Computed values

AgVO2(IO3)2 (Pccn) by r2SCAN0 => length of lattice vector a 10.588 Å, b lattice parameter 17.941 Å, c 14.114 Å
inverse spinel magnesium indium sulfide (Imma) by rVV10 => length of lattice vector a 7.741 Å, b lattice parameter 7.664 Å, c 10.845 Å
Ca2CuO3 (Immm) by vdW-DF2 => length of lattice vector a 3.323 Å, b lattice parameter 3.886 Å, c 12.409 Å; vs experiment: a = 3.259, b = 3.779, c = 12.239 Å (diffraction, on the paper's own axes)
Lu2O3 (Ia-3) by r²SCAN => length of lattice vector a 10.390 Å; vs experiment: a = 10.39 Å (D5_3 (bixbyite type), diffraction)